First-principles data

LuNiSi in I41md; HSE06; bulk elastic modulus 120 GPa
Pb₄SSe₃ in Cmmm; r2SCAN; VRH shear modulus G 30.07 GPa; E_VRH 75.94 GPa; Voigt-Reuss-Hill Poisson ratio ν_VRH 0.263; longitudinal acoustic velocity (polycrystalline average) 3.433 km s⁻¹; transverse sound velocity vt of the polycrystalline aggregate 1.948 km s⁻¹
PuCo₂Si₂ in Fmmm, +1.5% uniaxial strain along [100]; PBEsol; a-axis lattice constant 5.468 Å; length of lattice vector b 5.396 Å; cell parameter along the c axis 9.686 Å; crystal density 9.717 g/cm^3; nearest-neighbor distance averaged over all atoms 2.400 Å; shortest Si–X distance (X in the first shell) 2.259 Å
AuCu3-type YSn₃ in Pm-3m; r2SCAN; cell volume per atom 25.9 Å³ per atom
Ag₂CdSiSTe₃ in P1, P1 order with 50% unlike pairs; PBEsol (remark: doubtful: the gap is so narrow that the bands may be inverted); CBM effective mass 0.10 m_0
ScInO₃ in P2/m; MACE-MPA-0 (machine-learned potential); E_f -2.45 eV per atom
CsMg₂Sn₂As₃ in Pmmm; PBEsol; cell volume per atom 28.8 Å³ per atom
Mg₆Te₅Se in C2/m, -1.2% uniaxial strain along [010]; TASK; hole effective mass (harmonic mean over directions) 0.419 m_0
C₅H₅NTe₃ in P-1, -1.2% biaxial strain in the (001) plane; HISS; calculated band gap Eg 0.97 eV
Al3N2As in I-4m2, -0.75% biaxial strain in the (001) plane; r2SCAN+D4; density of electronic states g(E) within roughly 0.2 eV on either side of the Fermi level 0.060 states/eV per atom
silicon in Pm-3n; PBEsol; cell volume per atom 14.4 Å³ per atom; vs observed: Si (Fd-3m): volume = 20.02 Å³/atom (298 K, diffraction)
C₅H₉Br₄Hg₂NO₂ in P1; rVV10 (remark: doubtful: the cell isn't fully relaxed); lowest optical phonon frequency at Γ (imaginary shown as negative) 19.95 1/cm
Ti₄CuNi in P4/mmm, at 2 GPa; r2SCAN; density of electronic states g(E) within roughly 0.2 eV on either side of the Fermi level 0.616 states/eV per atom
Ba₄SbAsBr₂ in I-4m2; HSE06; calculated direct band gap 1.278 eV
manganese aluminum in Pm-3m, spins tetrahedral; LDA; net magnetic moment μ 0.00 μB/atom
ScMnNi₄ in F-43m; r2SCAN; E_f -0.39 eV per atom
Mg₃YLu₂Co₂Au in Amm2, on the lattice of Mg3YLu2Ir2Au; r2SCAN; density of electronic states g(E) within roughly 0.2 eV on either side of the Fermi level 0.760 states/eV per atom
Ga in R-3m, -2.25% biaxial strain in the (0001) plane; PBEsol (remark: doubtful); strain energy 8.373 meV atom⁻¹
monoclinic Cu₂SiS₃, +1.5% biaxial strain in the (001) plane; r2SCAN; cell volume per atom 17.8 Å³ per atom
SrCaNi₈Sn₄ in I422; PBEsol+DMFT; max. long-lived d moment (PM state) 0.074 μ_B; maximum short-time (τ = 0) d-shell moment 0.956 μ_B; effective mass enhancement 1.355
ZrNi₂Cu in I4/mmm; MS0; E_f -0.32 eV per atom
W₂Ta₃Ni in P4/mmm, +2.25% shear strain between [001] and [100]; EAM (force field); strain energy 2.703 meV atom⁻¹; shear stress τ 2.379 GPa
Hf₃PtS₆Se₂ in C2/m; HSE06; calculated band gap Eg 1.32 eV
Zr₂In in Cmcm, on the lattice of Ti2In; PBEsol; density of electronic states g(E) within roughly 0.2 eV on either side of the Fermi level 0.775 states/eV per atom